r²SCAN+D4 run on Hf2Se6Zr (P-31m) finished: K0 = 31 GPa
r²SCAN+rVV10 run on MnW18S35 (P3m1) finished: K0 = 63 GPa
r2SCAN run on anatase-type O2Zr finished: K0 = 185 GPa [measured: O2Zr (P21/c): bulk modulus = 187 GPa (single crystal, average of single-crystal elastic constants from Brillouin scattering)]
r2SCAN run on CrO4V (Cmmm) finished: K0 = 250 GPa [measured: CrO4V (CrO4V-type, Cmcm): bulk modulus = 63 GPa]
r2SCAN run on CoNi2OsIr2Pt4 (P4mm) finished: K0 = 272 GPa
r2SCAN run on B5Ti2W (Cmcm) finished: K0 = 289 GPa
r2SCAN run on Al4Be2CsRh8Te2 (P4/mmm) finished: K0 = 83 GPa
PBEsol run on Zn13CrO14 (P1) finished: K0 = 139 GPa
r2SCAN run on Ag2O5Si2 (I4/mcm) finished: K0 = 75 GPa
r2SCAN run on NiPt3W2 (Cm) finished: K0 = 302 GPa
r²SCAN+rVV10 run on As2In3Sb (Cmc2_1) finished: K0 = 55 GPa
r²SCAN+rVV10 run on Ge3NaP3 (Pnma) finished: K0 = 39 GPa
r²SCAN+U+rVV10 run on B2Cu3O6 (P-1) finished: K0 = 105 GPa
r2SCAN run on stannite Cu2GeHgS4 (I-42m) finished: K0 = 77 GPa
r2SCAN run on Mg2O8Sn3 (P-1) finished: K0 = 136 GPa
r2SCAN run on Cs2F5GdHNa (P3m1) finished: K0 = 33 GPa
r2SCAN run on NiIr3O6 (P2/m) finished: K0 = 235 GPa
r²SCAN+rVV10 run on VO2F·H2O (Pc) finished: K0 = 43 GPa
r2SCAN run on BaC2N2O2 (R-3c) finished: K0 = 50 GPa
r²SCAN+rVV10 run on In2KPt2 (I4/mmm) finished: K0 = 37 GPa
r²SCAN+rVV10 run on Ag6(SO4)(SeO4)F2 (F-43m) finished: K0 = 65 GPa
r²SCAN+rVV10 run on InSn2Te2Br (P21/m) finished: K0 = 25 GPa
r2SCAN run on RbNaLiTlF6 (P21) finished: K0 = 37 GPa
r2SCAN run on Mn3Nb8O16 (Pmna) finished: K0 = 134 GPa
r2SCAN run on KBaRhMoO6 (F-43m) finished: K0 = 177 GPa
r2SCAN run on Tl2Ce4O11 (P21/c) finished: K0 = 153 GPa
r2SCAN run on Hf2O6Zr (P4_2/mnm) finished: K0 = 222 GPa
r2SCAN run on Au3Ir3NiPt3 (R-3m) finished: K0 = 232 GPa
r2SCAN run on Al2FeGaMn2 (Pmmm) finished: K0 = 114 GPa
r2SCAN run on Ac5Si4 (P6/mmm) finished: K0 = 55 GPa
r2SCAN run on LuAG (Al5Lu3O12) finished: K0 = 194 GPa [measured: bulk modulus = 189 GPa (single crystal, from single-crystal elastic constants)]
r2SCAN run on InN3Zr2 (P-3m1) finished: K0 = 129 GPa